Q: What does HSE give for dolomite-type CaSnB2O6?
A: The calculated band gap is 5.87 eV.

Task: estimate the HSE result for tetragonal WPbO4 (No. 141).
Answer: calculated band gap 4.78 eV
Experiment gives WPbO4 (I41/a) an optical gap of 4.2 eV (room-temperature reflectance maximum).

Q: What does HSE give for Na2O2 (P63/mmc)?
A: The calculated band gap is 3.95 eV.

Task: estimate the HSE result for tetragonal Ga2MgTe4 (No. 121).
Answer: calculated band gap 1.37 eV

Task: estimate the HSE result for triclinic Cs2GeSbAs (No. 2).
Answer: calculated band gap 1.22 eV

Task: estimate the r²SCANh result for monoclinic MoNbLiO6 (No. 4).
Answer: calculated band gap 3.49 eV

Task: estimate the HSE result for monoclinic K4GeP4S12 (No. 15).
Answer: calculated band gap 3.16 eV
Measurements on K4GeP4S12 (monoclinic) find a band gap of 3.0 eV (single crystal).

Task: estimate the GGA-PBE result for CaCrC2 (P63/mmc).
Answer: calculated band gap 0.00 eV